Formula	Space group	Case	measured	Theory	Remark	Cell volume per atom [Å³ per atom]
NbAl	P-6m2	-	-	PET-OMAD-S (machine-learned potential)	-	16.8
HfTi2Sn	Pmmm	-	-	GAM	-	19.4
Y4Pt3Pd	P4/mmm	-	-	rMS-RPBEl	-	21.3
TiNiPt3	Cm	-	-	r2SCAN	-	14.3
Ca3Cd2	Immm	-	-	AM05	-	30.9
ScGaAl2N4	P3m1	-1% uniaxial strain along [0001]	-	PET-OMat-S (machine-learned potential)	-	11.8
Ta3V2W	Cmmm	-	-	MS1	-	15.9
A15 Nb3Ir	-	-	volume = 16.89 Å³/atom (diffraction)	r2SCAN	-	17.1
MgZrN2	R-3m	-	-	r2SCAN	-	11.4
Ti2RhPtAl2	P-6m2	-	-	HSE06	-	14.8
ordered TiSi0.75Ge0.25Te	I-42m	-	-	vdW-DF3-opt2	doubtful: it relaxed to a cell whose proportions differ from the given one's by over 8%	20.0
CoNi2MgC	P4/mmm	-	-	SevenNet-0 (machine-learned potential)	-	11.0
WRu4Al3	Pmmm	-	-	SCAN	-	13.5
Cu3Zn	P4/mmm	-	-	PET-OMAD-S (machine-learned potential)	-	11.8
GaAlO3	R3m	-	-	PBEsol+D3	-	10.4
In5N4	R-3m	-	-	r2SCAN+D3(BJ)	-	13.9